First-principles data

| compound | symmetry | system | expt. | functional | remark | result |
|---|---|---|---|---|---|---|
| Pd2Ni5 | C2/m | no spin | - | AM05 | - | mean atomic volume 11.6 Å3/atom |
| Cl₆Mg₂Zn | C2/m | - | - | PBE+D3(BJ) | - | low-frequency dielectric constant 6.5 |
| BiCr₂O₆P | R3 | - | - | PET-OMat-S (machine-learned potential) | not the ground state | stiffness matrix element C44 13.90 GPa |
| Ni₆PdPtSi₈ | Pm | - | - | GGA-PBEsol | - | mean distance between the palladium site and the 10 closest atoms 2.563 Å |
| GeIr | Pnma | -1% biaxial strain in the (001) plane | - | DFT-LDA | - | density of states N(E) averaged over approximately EF ± 0.2 eV 0.535 states/eV per atom |
| GaIn₂P₃ | I4̄m2 | - | - | DFT-LDA | - | mean atomic volume 23.0 Å3/atom |
| Cd₅SSe₇Zn₃ | R3m | - | - | Stillinger-Weber (force field) | - | minimum optical phonon frequency ω_min at the Γ point (imaginary modes negative) 25.93 cm^-1 |
| W₂B (tungsten hemiboride) | Pbcn | on the lattice of W2C | - | r²SCAN | - | mean nearest-neighbour distance 2.117 Å; mean distance between the boron site and the 6 closest atoms 2.128 Å |
| Au₂PbS₃ | Cc | - | - | optB86b-vdW | - | me* 0.35 m_e |
| SnGeO2 | P4/nmm | - | - | rev-vdW-DF2 | - | unit cell dimension a 3.730 Å; c-axis lattice parameter 9.224 Å; density ρ 5.781 g/cm³; mean nearest-neighbour distance 2.165 Å |
| ordered In₀.₅Ga₀.₅Se | - | freestanding sheet, -1.6% uniaxial strain in its plane, at right angles to a shortest lattice vector | - | SCAN | doubtful | electron affinity (EA) 4.27 eV |
| Al₂BiLaO₆ | I4̄2m | -1.5% uniaxial strain along [001] | - | GGA-PBEsol | doubtful | hole eff. mass (directional harmonic avg.) 1.518 m_e |
| tetragonal Mo2B | I4/mcm | -1% biaxial strain in the (001) plane | unstrained Mo2B (I4/mcm): band gap = 0 eV (a metal, no gap) | DFT-LDA | - | calculated energy gap 0.00 eV |
| BGaInP₃ | Cm | - | - | MACE-MPA-0 (machine-learned potential) | - | bulk modulus 76 GPa |
| Hf2Ti3N5 | R-3m | -0.5% uniaxial strain along [0001] | - | MACE-MPA-0 (machine-learned potential) | - | mean atomic volume 10.4 Å3/atom |
| HfO₆Pb₂Ti | Pmm2 | -1% biaxial strain in the (001) plane | - | DFT-LDA | doubtful | me* 0.97 m_e |
| CaGe₂ (calcium digermanide) | P3̄m1 | - | - | PET-OMAD-S (machine-learned potential) | - | formation enthalpy -0.51 eV atom⁻¹ |
| zuktamrurite (iron diphosphide) | - | - | - | PBEsol0 | - | calculated lowest direct bandgap 2.502 eV |
| AgInO₆Si₂ | I4̄2m | - | - | HSE | - | calculated energy gap 1.83 eV |
| β-tridymite silicon(IV) oxide | - | - | - | DFT-LDA | doubtful | hole eff. mass (directional harmonic avg.) 1.439 m_e |
| Mo2Ru3Co | Cm | +2.4% uniaxial strain along [010] | - | SevenNet-l3i5 (machine-learned potential) | - | E(ε) − E(0) 3.630 meV atom⁻¹; uniaxial tensile stress (negative in compression) 3.147 GPa |
| GeSb₂SeTe₃ | - | freestanding sheet, -0.5% biaxial strain in its plane | - | GGA-PBEsol | doubtful | ionization energy 4.68 eV |
| WC-type tantalum monoarsenide | - | - | TaAs (non-centrosymmetric body-centred tetragonal, I41md): highest zone-centre phonon = 260.9 cm⁻¹ (single crystal, 300 K, polarized Raman scattering) | PET-MAD-S 1.6 (machine-learned potential) | without LO-TO splitting | highest-frequency Γ mode without LO–TO splitting 253 cm^-1 |
| HfNb₃S₈ | Cmmm | - | - | GGA-PBEsol | - | density ρ 4.860 g/cm³; mean nearest-neighbour distance 2.414 Å; unit cell dimension a 8.491 Å; b 8.513 Å; c-axis lattice parameter 6.746 Å; mean distance between the sulfur site and the 3 closest atoms 2.453 Å |
| rocksalt scandium(III) nitride | Fm3̄m | - | - | rev-vdW-DF2 | - | density of states N(E) averaged over approximately EF ± 0.2 eV 0.024 states/eV per atom |
| IrMoRu₅W | Amm2 | +1.2% shear strain between [100] and [001] | - | PET-OMat-S (machine-learned potential) | - | E(ε) − E(0) 0.885 meV atom⁻¹; shear stress 1.613 GPa |
| Mo₄NbP₆Ta | Cm | -1.5% biaxial strain in the (100) plane | - | r²SCAN | - | mean atomic volume 14.6 Å3/atom |
| HfNb2CN2 | I4mm | - | - | MACE-MPA-0 (machine-learned potential) | - | bulk modulus 297 GPa |
| CHfNSi | Cm | - | - | GGA-PBE | doubtful | density of states N(E) averaged over approximately EF ± 0.2 eV 0.120 states/eV per atom |
| CuSe₂Zn | R3m | +2% biaxial strain in the (0001) plane, other dimensions held | - | r²SCAN | - | calculated energy gap 0.00 eV |
| O₉Pb₃Ti₂Zr | P4mm | +0.5% uniaxial strain along [001] | - | PW91 | - | me* 0.79 m_e |
| GePb | I4̄m2 | - | - | GGA-PBEsol | - | formation enthalpy 0.27 eV atom⁻¹ |